First-principles data

[r²SCAN+rVV10] Ag2Nb2S5 (space group Cmcm, #63): ΔH_f = -0.7 eV atom⁻¹
[r2SCAN] LuRu2Si2 (space group I4/mmm): ΔH_f = -0.9 eV atom⁻¹
[r2SCAN] SrCaHf2O6 (space group Cmcm, #63): magnetic moment per atom = 0.0 μ_B/atom
[r2SCAN] Mn3Ge2Sb8 (space group R-3, #148): calculated E_g = 0.0 eV
[r2SCAN] V3CoNi2Si3 (space group Amm2, #38): bulk modulus = 193 GPa
[r²SCAN+rVV10] Au2Ir2Te5 (space group R3m, #160): volume per atom = 24 Å3/atom
[HSE06] Li2RuVO6 (space group Pc, #7): calculated minimum vertical gap between the valence and conduction bands = 2.08 eV
[r²SCAN+rVV10] Pd2SnBi2 (space group Cmc21, #36): magnetic moment per atom = 0.0 μ_B/atom
[r2SCAN] Sr2Os2O7 (space group Fd-3m): calculated minimum vertical gap between the valence and conduction bands = 0.19 eV, calculated band gap with SOC = 0.00 eV
[r²SCAN+rVV10] ZnAlSbSe (space group R3m, #160): shear modulus μ = 30 GPa, elastic modulus = 77 GPa
[r²SCAN+U+rVV10] CaInO(AsO4) (space group P21/c, #14): ΔH_f = -2.2 eV atom⁻¹
[r2SCAN] Y2TaO5 (space group Cm, #8): mass density = 6.64 g/cm3, ΔE vs. competing phases = 83 meV/atom, crystal binding energy relative to isolated atoms = 7.32 eV atom⁻¹
[r²SCAN+rVV10] Sb3S4 (space group C2/m, #12): volume per atom = 27 Å3/atom
[r²SCAN+rVV10] SnIrS4 (space group Pbcm, #57): calculated E_g = 0.9 eV
[r²SCAN+U] Fe3GaRh2O9 (space group P63/mcm, #193) (remark: the magnetic order is undecided): maximum local magnetic moment = 3.77 Bohr magnetons, magnetization = 0.36 T, min(E_non-FM) − E_FM = -276 meV per magnetic atom
[PBEsol] BaSe (barium selenide) (space group Pm-3m, #221), compare: structure: E_g (PBEsol) = 1.11 eV; vs experimental value: BaSe (phase not stated): band gap = 3.42 eV (2 K, indirect, X-Γ)
[r²SCAN+U] Na2BaMn(PO4)2 (space group P-3m1): mass density = 3.97 g/cm3, ΔE vs. competing phases = 2 meV/atom
[PBEsol] CrRu4Ga3 (space group I4/mmm), (116) surface: E_vac − E_F = 4.7 eV
[r²SCAN+rVV10] Cs2Ba3Bi4 (space group Pnma), (001) surface: ionization potential = 2.4 eV
[r²SCAN+rVV10] GaTiAsO6 (space group P-31c, #163): calculated minimum vertical gap between the valence and conduction bands = 2.54 eV
[r2SCAN] Fe5PdSb4 (space group Cm): mass density = 8.10 g/cm3, ΔE vs. competing phases = 254 meV/atom, crystal binding energy relative to isolated atoms = 3.61 eV atom⁻¹, electronic DOS g(E_F) = 0.45 per eV per atom
[r2SCAN] Co2Pd3Ge3 (space group P63/mcm, #193): ΔH_f = -0.2 eV atom⁻¹
[r²SCAN+rVV10] MgCN2 (magnesium cyanamide) (space group C2/m, #12), (1 1 0) surface plane: surface formation energy = 0.6 J/m^2
[r²SCANh] Fr2Nd2MgCdPo6 (space group Amm2, #38): mass density = 6.83 g/cm3
[r²SCAN+U] MnO (manganese(II) oxide) (space group P63/m, #176): volume per atom = 16 Å3/atom; vs experimental value: MnO (Fm-3m): volume = 10.97 Å³/atom (diffraction)
[r²SCAN+rVV10] In2SiTe5 (space group P-1, #2): mass density = 5.12 g/cm3, ΔE vs. competing phases = 83 meV/atom, crystal binding energy relative to isolated atoms = 3.06 eV atom⁻¹
[r²SCAN+rVV10] Ag4WTe4 (space group P-1): ΔH_f = -0.1 eV atom⁻¹
[r2SCAN] Sr2MgIn2N4 (space group P21/m, #11): magnetic moment per atom = 0.0 μ_B/atom
[r²SCAN+rVV10] Tl2HgGeTe4 (space group I-42m): shear modulus μ = 13 GPa, elastic modulus = 33 GPa
[r²SCAN+rVV10] Pt3CTe (space group P21, #4): volume per atom = 17 Å3/atom
[r²SCAN+U] MgV2O3 (space group I4/mmm, #139): mass density = 4.88 g/cm3, ΔE vs. competing phases = 17 meV/atom
[PBEsol+DMFT at 600 K with a fixed double counting] Cr6TcOs (space group Pm-3, #200), double counting: fixed, kelvin: 600: magnetic-ion character at the poorer band edge in DMFT, set to 0 if gapless or if a wide band determines the gap = 0.00 %